r2SCAN predicts that CdBe2Ge2 (P4/nmm, No. 129) has a density of states within about 0.2 eV of the Fermi level of 0.206 states/eV per atom.

PET-OMAD-S (machine-learned potential) gives Ti5Mo2C3N4 (Imm2, No. 44) ((100) biaxial strain, ε = +1.5%) an energy relative to the unstrained cell of 7.210 meV/atom and a mean in-plane stress, positive in tension of 7.793 GPa.

r2SCAN predicts that ZrVP (Pnma, No. 62) ((100) biaxial strain, ε = -0.5%) has a lattice constant a of 6.633 Å, a lattice constant b of 3.498 Å, a lattice constant c of 7.856 Å, a density of 6.309 g/cm³, a mean distance to the nearest neighbour of 2.511 Å and a shortest distance from V to its first shell of neighbours of 2.433 Å. Experimentally, ZrVP (Pnma) has a = 6.602, b = 3.538, c = 7.908 Å (diffraction, on the paper's own axes).

PBEsol predicts that SrLaFeTiO6 (F-43m, No. 216) (-0.75% [111] uniaxial strain) has a volume of 11.1 Å³ per atom.

LDA gives Bi3Te2Se (P3m1) (-4.5% uniaxial strain along [1-100], other dimensions held) an energy relative to the unstrained cell of 19.36 meV/atom and a uniaxial stress, positive in tension of -4.615 GPa.

PET-OMat-S (machine-learned potential) predicts that GdCuAl (P63/mmc, No. 194) has an energy of formation of -0.37 eV per atom.

PBEsol predicts that HfCoSi (F-43m) (on the lattice of VCoSi) has an elastic constant C12 of 253.7 GPa, an elastic constant C44 of 43.14 GPa, a largest spin moment on one atom of 0.200 μB, a Poisson's ratio (Hill average) of 0.406, a longitudinal speed of sound in a polycrystal of 6.125 km/s and a transverse speed of sound in a polycrystal of 2.435 km/s.

PBE gives a 2D form of ordered Sn0.5Ge0.5STe0.5Se0.5 (uniaxially strained in-plane by +1%, normal to a shortest lattice vector) an energy relative to the unstrained cell of 0.713 meV/atom and a uniaxial stress, positive in tension of 0.548 N/m.

r2SCAN gives W2TiSi3 (Cm) a density of 9.511 g/cm³, a mean distance to the nearest neighbour of 2.540 Å, a lattice constant a of 9.011 Å, a lattice constant b of 3.294 Å, a lattice constant c of 6.071 Å and a β of the conventional cell of 104.5 °.

MS2 gives a 2D form of SnBr2 an ionization potential of 6.47 eV.

PBEsol gives zinc-blende HfC (F-43m) a calculated smallest direct gap of 0.196 eV.

PET-MAD-S 1.6 (machine-learned potential) predicts that LiCrRu2 (Fm-3m, No. 225) ((001) biaxial strain, ε = +0.5%) has a volume of 12.3 Å³ per atom.

PBE+D3 predicts that InB3As4 (P-43m, No. 215) has a volume of 17.2 Å³ per atom.

r2SCAN gives FeNi2Ge (P4/mmm) (+1% biaxial strain in the (001) plane) (remark: not the ground state; doubtful) a volume of 11.7 Å³ per atom.

PBEsol predicts that ordered InAs0.5P0.5 (P-4m2, No. 115) ((001) biaxial strain, ε = -2.4%) has a strain normal to the (001) plane of 2.620 %.

PBEsol gives Sn5S2Te3 (I4/mmm) a calculated band gap of 0.00 eV.